First-principles data

* monoclinic HfTi3O8 (space group Cm, No. 8), biaxially strained by -1% in the (100) plane: PBEsol length of lattice vector a 12.49 Å, lattice parameter b 3.794 Å, lattice parameter c 8.635 Å, crystallographic density D_x 5.038 g/cm³, mean nearest-neighbour (NN) spacing 1.847 Å, shortest Ti–neighbor distance in the first coordination shell 1.732 Å
* BaCaTi2O6 (space group Fm-3m): LDA crystallographic density D_x 5.220 g/cm³, mean nearest-neighbour (NN) spacing 2.104 Å, length of lattice vector a 7.773 Å, Ca-site bond length averaged over the 12 nearest neighbours 2.748 Å
* hexagonal Al2SeS (space group P-6m2, No. 187), biaxially strained by -2.25% in the (0001) plane: PBE+D3(BJ) (remark: without LO-TO splitting) top zone-centre optical mode 498 cm^-1
* CdGaS2Cl (space group P2/m): PBE calculated E_g (direct) 0.740 eV
* Mo4STe7 (space group Pm), +2.4% shear strain between [100] and [001]: LDA calculated band gap 0.43 eV
* orthorhombic BaPbSn2O6 (space group Amm2, No. 38), biaxially strained by -0.5% in the (001) plane: PBEsol (remark: doubtful) hole conductivity effective mass (directional harmonic mean) 1.397 m0
* beta-trisilicon tetranitride, sheared by +1.5% between the [11-20] and [1-100] axes: PBE mean nearest-neighbour (NN) spacing 1.744 Å, shortest Si–neighbor distance in the first coordination shell 1.740 Å, maximum first-shell Si–neighbour separation r_max 1.751 Å
* tetragonal ThPt2Si2 (space group I4/mmm, No. 139), lattice parameters set to ThNi2Si2 values: PET-OMat-S (machine-learned potential) (remark: without LO-TO splitting) top zone-centre optical mode 555 cm^-1
* Ba2ZrRuO6 (space group I4/mmm), on the lattice of Sr2ZrRuO6: PBE net spin moment 0.20 μB per atom
* hexagonal zinc monoxide (space group P6_3mc, No. 186): MACE-MPA-0 (machine-learned potential) volume per atom 12.4 Å³/atom
* NiAs-type PtSn, under uniaxial strain of -2% in the [11-20] direction: PBEsol calculated band gap 0.00 eV; vs lab value: unstrained PtSn (B8_1, P63/mmc): band gap 0 eV (a metal, no gap)
* hexagonal boron monoarsenide (space group P-6m2, No. 187): LDA stiffness matrix element C33 21.57 GPa, stiffness matrix element C44 6.08 GPa
* TaNbMo4 (space group F-43m): LDA (remark: doubtful: it includes the strain energy of another functional's geometry) formation energy 0.12 eV per atom
* tetragonal Hf2PtNiGe2 (space group P-4m2, No. 115), biaxially strained by +1% in the (001) plane: PET-MAD-S 1.6 (machine-learned potential) elastic strain energy 2.238 meV/atom, average of the two in-plane principal stresses (tension taken as positive) 1.996 GPa
* In2AlP2As (space group P3m1): SevenNet-0 (machine-learned potential) bulk modulus B_0 59 GPa
* trigonal Pd3AgCuIn (space group P3m1, No. 156): PBE density of states within about 0.2 eV of the Fermi energy 0.359 states/eV per atom
* B20 PtAl (space group P2_13, No. 198): r²SCAN+SOC density of states within about 0.2 eV of the Fermi energy 0.155 states/eV per atom
* manganese(II) chromate, two-dimensional (2D) nanosheet: WC formation energy -1.78 eV per atom
* orthorhombic hafnium(IV) oxide (space group Pbca, No. 61): PBEsol crystallographic density D_x 8.986 g/cm³, mean nearest-neighbour (NN) spacing 2.045 Å, length of lattice vector a 5.511 Å, lattice parameter b 9.844 Å, lattice parameter c 5.736 Å, Hf-site bond length averaged over the 6 nearest neighbours 2.083 Å; vs lab value: a = 5.06, b = 10.017, c = 5.228 Å (diffraction, on the paper's own axes); HfO2 (tetragonal, P42/nmc): density 10010 kg/m³
* ZrHf3O8 (space group C2/m), at 6 GPa: MACE-MPA-0 (machine-learned potential) volume per atom 12.5 Å³/atom
* tetragonal Ru5Co4Ni (space group P4/mmm, No. 123): PBEsol (remark: doubtful) formation energy 0.33 eV per atom
* TeMoO6 (space group P4/mbm): r²SCAN (remark: doubtful) hole conductivity effective mass (directional harmonic mean) 1.668 m0
* In3PAs2 (space group Cmc21): r²SCAN hole conductivity effective mass (directional harmonic mean) 0.095 m0
* L11 NiCu, P = 3 GPa: PBE (remark: doubtful) net spin moment 0.07 μB per atom